DFT results

Task: estimate the GGA-PBEsol result for CoIn2TiO6 (R3) (+0.75% biaxial strain in the (0001) plane).
Answer: largest on-site spin moment 2.520 μB, strain energy per atom 1.156 meV/atom and mean in-plane stress σ∥ (positive = tensile) 2.400 GPa

Task: estimate the GGA-PBEsol result for C4H10Cl2N6O4Zn (P21/c) (at 4 GPa) (remark: without LO-TO splitting).
Answer: ω_max(Γ) 3401 1/cm

Q: What does MGGAC give for Ta2Na2Se3S (P3m1) (+2% (0001) biaxial strain) (remark: doubtful)?
A: The me* is 0.39 mₑ.

Task: estimate the MACE-MPA-0 (machine-learned potential) result for HgCa4Se5 (R-3m).
Answer: formation energy per atom -1.61 eV/atom

Q: What does MACE-MPA-0 (machine-learned potential) give for IrNi7 (Fm-3m)?
A: The formation energy per atom is 0.02 eV/atom.

Q: What does GGA-PBEsol give for WTa4C4 (I4/m)?
A: The DOS within ~0.2 eV of EF is 0.247 states/eV per atom.

Q: What does GGA-PBEsol give for Ni2MoW (P4/mmm) (at the lattice parameters of WMoRu2)?
A: The elastic-constant Debye temperature TD is 349.2 K.

Q: What does r²SCAN give for Zr5Sb4 (P63/mcm) (-3% biaxial strain in the (11-20) plane)?
A: The unit-cell parameter a is 8.685 angstrom, the unit-cell parameter c is 5.779 angstrom, the density is 8.065 g/cm³, the mean nearest-neighbour distance is 2.883 angstrom, the smallest first-neighbour distance of zirconium is 2.834 angstrom and the longest center-to-vertex distance in the Zr coordination polyhedron is 3.168 angstrom.

Task: estimate the HSE result for Pb2ZnMgP4O16 (C2/m) (remark: doubtful: it includes the strain energy of another functional's geometry).
Answer: formation energy per atom -2.01 eV/atom

Task: estimate the r²SCAN result for HgCd3Se4 (Amm2).
Answer: mean atomic volume 29.1 Å³/atom

Q: What does r²SCAN give for MnTi2Se4 (C2/m) (spins parallel)?
A: The largest on-site spin moment is 3.921 μB.

Q: What does HSE06+D3 give for C6H2Ga2Cl2O4 (P-1)?
A: The mean atomic volume is 13.4 Å³/atom.

Q: What does r²SCAN give for Pb2HfTiO6 (Fm-3m)?
A: The directional harmonic mean hole mass ⟨1/mh*⟩⁻¹ is 0.477 mₑ.

Task: estimate the GGA-PBEsol result for Al4Cu2Ni (Cmmm).
Answer: compression modulus 131 GPa

Task: estimate the HSE12 result for Pd2LiCs3H4 (Amm2).
Answer: calculated Eg 0.94 eV

Task: estimate the MN12-L result for CuAuPd6 (P4/mmm) (+2.4% uniaxial deformation along [001]).
Answer: DOS within ~0.2 eV of EF 0.943 states/eV per atom

Task: estimate the SevenNet-0 (machine-learned potential) result for TlInH6 (Fm-3m).
Answer: formation energy per atom 0.36 eV/atom

Task: estimate the PET-OMat-S (machine-learned potential) result for Ru2Ni4CoGe4 (P3m1).
Answer: polycrystalline shear modulus in the Voigt-Reuss-Hill approximation 40.11 GPa, Young's modulus (Voigt–Reuss–Hill average) 111.9 GPa, elastic stiffness c11 255.7 GPa, elastic stiffness c12 172.0 GPa, elastic stiffness c13 125.7 GPa and elastic stiffness c33 241.0 GPa

Q: What does HSEsol give for C18H16S2 (P2_1/c) (at p = 4.5 GPa)?
A: The calculated Eg is 3.06 eV.

Task: estimate the SevenNet-0 (machine-learned potential) result for Nb2Mn3Mo (R-3m).
Answer: formation energy per atom -0.15 eV/atom

Q: What does rMGGAC give for In2PdNi (Pmmm) (Pmmm ordered phase)?
A: The DOS within ~0.4 eV of EF is 0.373 states/eV per atom.

Task: estimate the r²SCAN result for cubic TiBaO3 (Pm-3m) (at p = 16 GPa).
Answer: mean atomic volume 11.9 Å³/atom
Experimentally, TiBaO3 (Pm-3m) at ambient pressure has a volume of 12.86 Å³/atom (diffraction).

Q: What does M06-SX give for SnZnAsP (I2_12_12_1)?
A: The calculated Eg is 1.31 eV.

Q: What does r²SCAN give for Cu7Ni3 (C2/m) (+1% (010) biaxial strain)?
A: The unit-cell parameter a is 12.88 angstrom, the b-axis length is 3.506 angstrom, the unit-cell parameter c is 5.058 angstrom, the density is 9.227 g/cm³, the mean nearest-neighbour distance is 2.493 angstrom and the smallest first-neighbour distance of nickel is 2.486 angstrom.